Simulation summary

evGW0@r²SCAN gives orpiment (As₂S₃) (space group P2₁/c, No. 14) a theoretical energy gap of 2.9 eV. When it is measured, the band gap is 2.5 eV (monoclinic).

HSE12s predicts that CdMoHf₂ (space group P4/mmm, No. 123) (using the Hf₂MoIn cell parameters) has a theoretical energy gap of 0.0 eV.

HSE06 gives chalcopyrite-type CuPN₂ (+1.6% equibiaxial strain in (100), other strain components zero) a theoretical energy gap of 3.4 eV.

WC predicts that Rb₂SbSeCl₅ (space group I4mm, No. 107) has a theoretical energy gap of 0.2 eV.

mTASK gives HfLaSbO₆ (space group P312, No. 149) (remark: doubtful: the run may have ended in a false, metastable or unconverged electronic or spin state) a theoretical energy gap of 5.3 eV.

HSE06 predicts that MgZn2SeTe2 (space group Immm) has a theoretical energy gap of 0.0 eV.

HSEsol gives SnSi₈C (space group R3m, No. 160) (uniaxial strain ε = -2.4% along [11-20]) a theoretical energy gap of 0.0 eV.

LDA predicts that Al₃Ga₂InN₆ (space group P3m1, No. 156) has a theoretical energy gap of 1.4 eV.

r2SCAN predicts that Pb₂Ge₃ (space group R3m, No. 160) (using the Sn₂Ge₃ cell parameters) has a theoretical energy gap of 0.0 eV.

HSE03 predicts that Al₅Co₄Mo (space group P4/mmm, No. 123) (under biaxial strain of -1.2% in the (001) plane) has a theoretical energy gap of 0.0 eV.

HSE06 predicts that Al₂PtZn₂IrMn₂ (space group P-4m2, No. 115) has a theoretical energy gap of 0.0 eV.

HSE06 gives Al₃Ga₂InAs₆ (space group P3m1, No. 156) (uniaxial strain ε = +0.8% along [11-20]) a theoretical energy gap of 1.3 eV.

HSEsol predicts that Hf2TiSe6 (space group C2/m) (+1% uniaxial strain along [010]) has a theoretical energy gap of 0.6 eV.

HSE06+D3 gives C₃₈H₂₂ (space group P2₁/c, No. 14) (at 2 GPa) a theoretical energy gap of 1.8 eV.

HSE06 predicts that Zn7HgSe7Te (space group P3m1) (-1% uniaxial strain along [0001]) has a theoretical energy gap of 1.2 eV.

HISS gives Zn₄FeLu (space group F-43m, No. 216) a theoretical energy gap of 0.0 eV.

rSCAN gives AlPGeS (space group P3m1, No. 156) a theoretical energy gap of 1.3 eV.

HSE06 gives monoclinic WNiO₄ (+2% equibiaxial strain in (010), other strain components zero) a theoretical energy gap of 3.5 eV. When unstrained WNiO4 (monoclinic wolframite, P2/c) is measured, the band gap is 3.0 eV (powder, 300 K, optical absorption).

OFR2 gives Hf3SSe2Te3 (space group P3m1) (+0.8% biaxial strain in the (0001) plane) a theoretical energy gap of 0.0 eV.

LDA gives Ac₂SiI₂ (space group P-3m1, No. 164) (under biaxial strain of +2% in the (0001) plane) a theoretical energy gap of 0.3 eV.

r2SCAN predicts that Ru₄Ti₃Mg (space group R-3m, No. 166) (under biaxial strain of -1% in the (0001) plane) has a theoretical energy gap of 0.0 eV.

HSE06 predicts that gamma-Ge₃N₄ (under biaxial strain of -0.8% in the (110) plane) has a theoretical energy gap of 3.4 eV.

B3PW91 predicts that open-framework Si (Si24) (sheared by +1.12% between the [010] and [100] axes) has a theoretical energy gap of 1.5 eV. In experiments on unstrained Si (Cmcm), the band gap is 1.29 eV (powder, optical absorption edge).

PBEsol gives MoNb (space group R-3m, No. 166) a theoretical energy gap of 0.0 eV.